With GLLB-SC, we obtain for a two-dimensional structure of Zr2HfS6 (+3% uniaxial strain in its plane, at right angles to a shortest lattice vector, other dimensions held) a computed minimum direct band gap of 2.462 eV.
With HSE06@PBE, we obtain for InGa2BN4 (space group #6) a computed minimum direct band gap of 2.485 eV.
Calculations on w-boron nitride (at 8 GPa) with B3LYP yield a computed minimum direct band gap of 10.51 eV. In experiments on BN (hexagonal (h-BN), P63/mmc), the smallest direct gap is 6.4 eV (film, 300 K, photocurrent spectroscopy).
Calculations on Ti2ZrHfS8 (space group #35) (+2% biaxial strain in the (001) plane, other dimensions held) with DFT-PBEsol yield a computed minimum direct band gap of 0.229 eV.
Calculations on cubic BaZrO3 (space group Pm-3m) (-1% biaxial strain in the (111) plane) with HSE06@PBE yield a computed minimum direct band gap of 5.189 eV. Measurements on unstrained BaZrO3 (cubic perovskite, Pm-3m) find a smallest direct gap of 4.86 eV (UV-visible transmittance).
Calculations on Li2SnN2 (space group P-3m1) (+0.5% uniaxial strain along [0001]) with AM05 yield a computed minimum direct band gap of 2.317 eV.
Calculations on ordered Mg0.5Zn0.5Se (space group #166) (at 1 GPa) with HSE06@PBE yield a computed minimum direct band gap of 1.482 eV.
Calculations on InAl3B2N6 (space group P3m1) with DFT-PBEsol yield a computed minimum direct band gap of 0.981 eV.
Calculations on Cu2InAlO4 (space group Imm2) (-2% biaxial strain in the (100) plane) with DFT-PBEsol yield a computed minimum direct band gap of 1.276 eV.
Calculations on Ga2CaP2 (space group #166) with SCAN yield a computed minimum direct band gap of 0.833 eV.
Calculations on SnBi4Te7 (space group P-3m1) (+1.5% biaxial strain in the (0001) plane, other dimensions held) with HSE06@PBE (remark: doubtful: the step to a band edge, which was taken from another method's bands, may not hold here) yield a computed minimum direct band gap of 0.549 eV.
With PBE+D3, we obtain for Al3NP2 (space group #21) (+1% uniaxial strain along [100]) (remark: doubtful: the gap is so narrow that the bands may be crossed or inverted) a computed minimum direct band gap of 0.382 eV.